With LDA, we obtain for Au3Ag3In2 intermetallic in P-6m2, No. 187 (remark: doubtful: it includes the strain energy of another functional's geometry) a formation energy of -0.1 eV/atom. Calculations on the scandium iron selenide Sc2FeSe4 in Fd-3m, No. 227 with GGA-PBEsol yield a net magnetic moment of 0.6 μB/atom. With LDA, we obtain for iron(III) bromide in R-3, No. 148 a volume of 25 Å³/atom. Calculations on the iron arsenide FeAs4 in C2/c, No. 15 (+4.5% biaxial strain in the (100) plane) with GGA-PBEsol yield an energy relative to the unstrained cell of 46.30 meV/atom and a mean in-plane stress, positive in tension of 8.555 GPa. Calculations on the niobium selenide Nb4Se3 in R-3m, No. 166 with GGA-PBE yield a density of states within about 0.2 eV of the Fermi level of 0.812 states/eV per atom. Calculations on lanthanum aluminate in I4/mcm, No. 140 with GW (G0W0@PBE) yield a calculated band gap of 4.9 eV. As measured, LaAlO3 (perovskite, R-3c) has a band gap of 5.6 eV. With GFN1-xTB (tight binding), we obtain for indium nitride an elastic constant C44 of 22.82 GPa, a Poisson's ratio (Hill average) of 0.335, a Vickers hardness (empirical estimate) of 4.307 GPa, a longitudinal speed of sound in a polycrystal of 4.325 km/s, a transverse speed of sound in a polycrystal of 2.155 km/s and an elastic Debye temperature of 277.8 K. In experiments on InN (P63mc), the Knoop hardness is 1140 kgf/mm², or 11.18 GPa (wurtzite) and the Debye temperature is 660 K (calorimetric, fit over narrow temperature range, heat capacity Debye fit). In experiments on InN (P63mc), the C44 is 55 GPa (film, grazing-incidence inelastic x-ray scattering). Calculations on Mo2Se3Te in P3m1, No. 156 (P3m1 order with 24% unlike pairs) with HSE (remark: doubtful: it includes the strain energy of another functional's geometry) yield an energy relative to the P3m1 order with 6% unlike pairs of -0.011 meV/atom.